Calculated properties

MgGeO2 [C2/m, monoclinic]
functional: PBE+D3(BJ)
computed energy gap: 2.23 eV

Y3ScO6 [P3m1]
functional: GGA-PBEsol
computed energy gap: 3.65 eV

In2B4N3P3 [Amm2, orthorhombic]
functional: r2SCAN+rVV10
computed energy gap: 0.65 eV

cubic WO3, uniaxially strained by +1.6% along [001], zero transverse strain
functional: PBE0@PBE
computed energy gap: 2.77 eV
expt.: unstrained WO3 (phase not stated): band gap 2.7 eV (indirect, approximate)

CdInAlO4, 2D form
functional: HSE06@PBE
computed energy gap: 1.65 eV

Mo3P [I-42m, tetragonal]
functional: r2SCAN+D3(BJ)-ATM
computed energy gap: 0.00 eV
expt.: band gap 0 eV (a metal, no gap)

PbSi2CGe2 [P3m1, trigonal], (0001) biaxial strain, ε∥ = +1.6%, ε⊥ = 0
functional: r2SCAN+rVV10
computed energy gap: 0.00 eV

rock-salt SnSb [Fm-3m], +1% biaxial strain in the (001) plane
functional: r2SCAN meta-GGA
computed energy gap: 0.00 eV
expt.: unstrained SnSb (alloy, R-3m): band gap 0 eV (metallic, no gap)

HfZr2TiO8 [I-42m, tetragonal]
functional: HSE06 hybrid DFT
computed energy gap: 5.01 eV

LiNb2O4 [Fd-3m]
functional: RPBE
computed energy gap: 0.00 eV

Mg2SnSiN4 [Ama2, orthorhombic]
functional: GGA-PBEsol
computed energy gap: 0.81 eV

HfPbO4 [P-4m2, tetragonal], under 5 GPa pressure
functional: HSE06@PBE
computed energy gap: 1.74 eV

CoCuGe2 [Pnnm, orthorhombic], in the IrCuGe2 lattice
functional: GGA-PBE
computed energy gap: 0.00 eV

TaC2 [P6/mmm], on the lattice of TaB2
functional: GGA-PBE
computed energy gap: 0.00 eV

LaPb2TaO6 [C2/m, monoclinic]
functional: GGA-PBEsol
computed energy gap: 1.81 eV

Ba3TiO5 [I4/mcm]
functional: PBEsol0
computed energy gap: 4.74 eV

Hf2ZrTiO8 [Cmm2], -2% uniaxial strain along [100]
functional: HSE06 hybrid DFT
computed energy gap: 4.18 eV

ScB2N3 [Fmm2]
functional: r2SCAN+rVV10
computed energy gap: 1.16 eV

BiAlO3 [R-3c]
functional: HSE06@PBE
computed energy gap: 3.58 eV

Li2MnF5 [C2/c], -1% uniaxial strain along [010]
functional: GGA-PBEsol
remark: not the ground state
computed energy gap: 0.80 eV

rhombohedral LaAlO3 [R-3c, rhombohedral], uniaxial strain ∥ [0001]: +2%
functional: HSE06+D3(BJ)
computed energy gap: 5.46 eV
expt.: unstrained LaAlO3 (R-3c): band gap 5.6 eV (single crystal, optical measurement)

CdMgO2 [R-3m, rhombohedral]
functional: GW (G₀W₀@PBE)
computed energy gap: 2.64 eV

cubic In2Ge2O7, (001) biaxial strain, ε∥ = +3.6%, ε⊥ = 0
functional: r2SCAN meta-GGA
computed energy gap: 1.23 eV
expt.: unstrained In2Ge2O7 (C2/m): band gap 4.43 eV

NaCuHfSe3 [Pnma], +3.6% uniaxial strain along [001], other dimensions held
functional: optB88-vdW
computed energy gap: 0.48 eV
expt.: unstrained NaCuHfSe3 (P21/m): band gap 1.3 eV (powder, diffuse reflectance)

h-ScN [P6_3/mmc, hexagonal]
functional: WC
computed energy gap: 0.39 eV
expt.: ScN (Fm-3m): band gap 0.9 eV

HfSiO4 [Cmmm, orthorhombic]
functional: GW (G₀W₀@LDA)
computed energy gap: 4.03 eV
expt.: HfSiO4 (amorphous): band gap 6.0 eV

CdSnAsBi [R3m, rhombohedral], in the CdSnSbBi lattice
functional: PW91
computed energy gap: 0.00 eV

tetragonal perovskite BaTiO3, +2% (110) biaxial strain
functional: GGA-PBEsol
computed energy gap: 1.76 eV
expt.: unstrained BaTiO3 (P4mm): band gap 3.3 eV

TaNbO5 [Pmc2_1, orthorhombic], uniaxial strain ∥ [010]: -0.75%
functional: AM05
computed energy gap: 2.54 eV

Ga2AlPAs2 [P3m1, trigonal]
functional: HSEsol
computed energy gap: 1.86 eV

CsSrCl3 [Cm], -1.5% uniaxial strain along [100]
functional: optB88-vdW
remark: doubtful
computed energy gap: 5.02 eV

Mg2Cd2Zn3O7 [R3m, rhombohedral], +1.2% (0001) biaxial strain
functional: GGA-PBE
computed energy gap: 0.19 eV